{"formula": "NiAs-type CrSb", "sg": "P63/mmc", "case": "(10-10) surface, 6.7 Å film", "xc": "LDA", "work function [eV]": 4.90}
{"formula": "Fe2PtNi", "sg": "Pmmm, no. 47", "case": "(110) surface plane, 4.2 Å film", "xc": "PBEsol", "work function [eV]": 5.00}
{"formula": "NiSe", "sg": "P4/nmm", "case": "sheet, 2 layers", "xc": "PBE+D3(BJ)", "work function [eV]": 4.86}
{"formula": "Ca2PtZn", "sg": "Amm2, no. 38", "case": "(010) surface plane, 6.3 Å film", "xc": "BLYP", "work function [eV]": 1.99}
{"formula": "trigonal Te", "sg": "P3121", "case": "(0001) surface, 11.9 Å film", "measured": "Te (P3121): work function = 4.7 eV (contact potential)", "xc": "PBE", "work function [eV]": 5.36}
{"formula": "CaF2-type nickel disilicide", "case": "(111) surface plane, 9.4 Å film", "measured": "NiSi2 (Fm-3m): work function = 5.03 eV", "xc": "PBE", "work function [eV]": 4.53}
{"formula": "AuCu3", "case": "thin (111)-oriented layer, about 11 Å thick", "xc": "PBEsol", "work function [eV]": 5.02}
{"formula": "Sb2Te3", "case": "neutral Sb vacancy in a sheet, 35-atom cell", "xc": "PBE", "remark": "doubtful", "work function [eV]": 5.03}
{"formula": "VGe2Sb", "sg": "R3m, no. 160", "case": "(11-20) surface plane, 5.4 Å film", "xc": "PBEsol", "work function [eV]": 4.28}
{"formula": "PdNiSi2", "sg": "P21, no. 4", "case": "(100) surface plane, 9.0 Å film", "xc": "PBE", "work function [eV]": 4.90}
{"formula": "B20 nickel monosilicide", "case": "(001) surface plane, 4.5 Å film", "measured": "NiSi (Pnma): work function = 4.84 eV", "xc": "PBEsol", "work function [eV]": 4.80}
{"formula": "Ta3BrCl7", "case": "2D form", "xc": "PBEsol", "remark": "doubtful", "work function [eV]": 4.05}
{"formula": "B20 cobalt monogermanide", "sg": "P213, no. 198", "case": "(001) surface plane, 9.3 Å film", "xc": "PBEsol", "work function [eV]": 4.57}
{"formula": "VTiCN", "sg": "R3m, no. 160", "case": "(11-20) surface plane, 7.3 Å film", "xc": "vdW-DF2", "work function [eV]": 3.75}
{"formula": "VCrPt4", "sg": "C2/m", "case": "(100) surface, 8.4 Å film", "xc": "PBE", "remark": "not the ground state", "work function [eV]": 4.99}
{"formula": "RuAl2", "sg": "I4/mmm, no. 139", "case": "(110) surface plane, 4.4 Å film", "xc": "SCAN", "work function [eV]": 4.59}
{"formula": "TiW3", "sg": "C2/m, no. 12", "case": "(100) surface plane, 13.4 Å film", "xc": "PBEsol", "work function [eV]": 4.79}
{"formula": "hcp Cu", "sg": "P63/mmc", "case": "(0001) surface, 10.3 Å film", "measured": "Cu (Fm-3m): work function = 4.8 eV (photoelectric)", "xc": "PBE", "work function [eV]": 4.42}
{"formula": "alpha-molybdenum disilicide", "case": "(001) surface plane, 3.9 Å film", "measured": "MoSi2 (I4/mmm): work function = 4.73 eV", "xc": "PBEsol", "work function [eV]": 4.43}
{"formula": "Co2GeSi", "sg": "P21", "case": "(001) surface, 13.5 Å film", "xc": "PBE", "work function [eV]": 4.48}
{"formula": "Ga4AlSb5", "sg": "R3m", "case": "(11-20) surface, 6.5 Å film", "xc": "PBE", "remark": "doubtful", "work function [eV]": 4.50}
{"formula": "niobium phosphide (NbP)", "sg": "I41md, no. 109", "case": "(110) surface plane, 4.7 Å film", "xc": "LDA", "work function [eV]": 4.96}
{"formula": "bcc niobium metal", "case": "(110) surface plane, 9.2 Å film", "measured": "work function = 4.63 eV ((110) face)", "xc": "PBE", "work function [eV]": 4.60}
{"formula": "Co3Al8", "sg": "C2/m, no. 12", "case": "(100) surface plane, 4.0 Å film", "xc": "r2SCAN", "work function [eV]": 4.32}
{"formula": "fcc titanium", "case": "(001) surface plane, 10.3 Å film", "measured": "Ti (P63/mmc): work function = 4.33 eV (approximate)", "xc": "r2SCAN", "work function [eV]": 3.99}
{"formula": "ThRhSi3", "sg": "I4mm, no. 107", "case": "(100) surface plane, 8.5 Å film", "xc": "r2SCAN", "work function [eV]": 3.86}
{"formula": "Al3Sn", "sg": "I4/mmm, no. 139", "case": "(100) surface plane, 10.6 Å film", "xc": "PBE", "work function [eV]": 3.95}
{"formula": "Zr2N", "sg": "P42/mnm, no. 136", "case": "(100) surface plane, 5.4 Å film", "xc": "PBEsol", "work function [eV]": 3.46}
{"formula": "ScGeBiTe4", "sg": "R3m", "case": "sheet, 2 layers", "xc": "LDA", "remark": "doubtful", "work function [eV]": 3.72}
{"formula": "AgAl5", "sg": "C2/m, no. 12", "case": "(100) surface plane, 21.0 Å film", "xc": "WC", "work function [eV]": 3.88}
{"formula": "ditantalum nitride (Ta2N)", "sg": "P-3m1, no. 164", "case": "(10-10) surface plane, 8.1 Å film", "xc": "LDA", "work function [eV]": 4.23}
{"formula": "BaCr2As2", "sg": "I4/mmm", "case": "(101) surface, 11.5 Å film", "xc": "PBEsol", "remark": "not the ground state", "work function [eV]": 4.06}